When high-temperature clinoenstatite (MgSiO3) [C2/c] (+1.5% biaxial strain in the (001) plane) is calculated with r2SCAN, the calculated bandgap is 5.41 eV. In experiments on unstrained MgSiO3 (enstatite, Pbca), the band gap is 8.8 eV (300 K, normal-incidence specular reflectance). We ran PBEsol on As4 Ba1 Ca1 Mg4 [P2/m] (-2.4% biaxial strain in (001), no Poisson relaxation) and found that its calculated bandgap is 0.89 eV. When an isolated sheet of Al5 Ga3 Se4 Te4 (-0.8% in-plane biaxial strain) is calculated with HSE06@PBE, the calculated bandgap is 1.84 eV. We ran GFN1-xTB (tight binding) on rutile (titanium dioxide) (-1% strain applied along the [100] axis) and found that its calculated bandgap is 1.47 eV. Experimentally, unstrained TiO2 (rutile, P42/mnm) has a band gap of 3.1 eV (nominal reported gap). We ran r2SCAN on Hg1 Pb1 S2 [R$\bar{3}$m] and found that its calculated bandgap is 0.23 eV. When C1 O4 Sn1 [I$\bar{4}$] (+2.4% biaxial strain in (001), no Poisson relaxation) is calculated with GW (G₀W₀@PBE), the calculated bandgap is 4.59 eV. When Hf1 O8 Si3 [C2/m] is calculated with HSE06@PBE, the calculated bandgap is 5.51 eV. We ran r2SCAN+D3(BJ)-ATM on As1 B1 O3 Sr3 [P6$_{3}$/mmc] (constrained to the Ba$_{3}$BAsO$_{3}$ lattice) and found that its calculated bandgap is 1.80 eV. When a sheet of Bi2InSbTe6 (+2% biaxial strain in its plane) is calculated with HSE06, the calculated bandgap is 1.02 eV. When Si2 Ti1 V1 [Cmmm] is calculated with r2SCAN, the calculated bandgap is 0.00 eV. When tetragonal tungsten disilicide [I4/mmm] ((001) plane strained biaxially by -1.2%) is calculated with WC, the calculated bandgap is 0.00 eV. Measurements on WSi2 (hexagonal, P6222) find a band gap of 0.4 eV (film, from temperature dependence of resistivity, resistivity versus temperature). When Li2SbOF5 [P31] (-0.8% biaxial strain in the (0001) plane) is calculated with PBE, the calculated bandgap is 2.55 eV. We ran r2SCAN on cubic perovskite AlBiO$_{3}$ [Pm$\bar{3}$m] and found that its calculated bandgap is 2.10 eV. We ran LDA on Al1 As2 Ga1 In2 P2 [Cm] and found that its calculated bandgap is 0.41 eV. When Li5PS4Cl2 [Amm2] (+1.5% uniaxial strain along [010], other dimensions held) is calculated with GW (G₀W₀@PBE), the calculated bandgap is 4.75 eV. When W4SeTe7 [P3m1] (-2% biaxial strain in the (0001) plane) is calculated with rev-vdW-DF2, the calculated bandgap is 0.61 eV. We ran r2SCAN on Al6 As5 P1 [P3m1] and found that its calculated bandgap is 1.76 eV. We ran GW (G₀W₀@LDA) on zirconium silicate [F$\bar{4}$3m] (external pressure of 1.5 GPa) and found that its calculated bandgap is 7.29 eV. In the lab, ZrSiO4 (I41/amd) at ambient pressure shows a band gap of 7.1 eV (estimate from synchrotron-excited luminescence spectra). When Br1 I2 Pb1 Rb1 [Pmmm] (Pmmm initial structure) is calculated with GW (G₀W₀@LDA), the calculated bandgap is 3.11 eV. We ran HSE06 on h-boron nitride (+2% strain applied along the [0001] axis) and found that its calculated bandgap is 4.92 eV. Experimentally, unstrained BN (hexagonal, P63/mmc) has a band gap of 5.95 eV. When Nb1 S4 V1 [P2$_{1}$/c] is calculated with HSE06+D3(BJ), the calculated bandgap is 0.00 eV. We ran PBE on Au1 Ni3 Sn4 [P2/m] and found that its calculated bandgap is 0.00 eV. When Co1 Hf1 Ni2 Si4 [Pm] (+2% strain applied along the [100] axis) is calculated with WC, the calculated bandgap is 0.00 eV. When Hf1 O4 Pb1 [P$\bar{4}$m2] (constrained to the HfZrO$_{4}$ lattice) is calculated with HSE06, the calculated bandgap is 1.73 eV.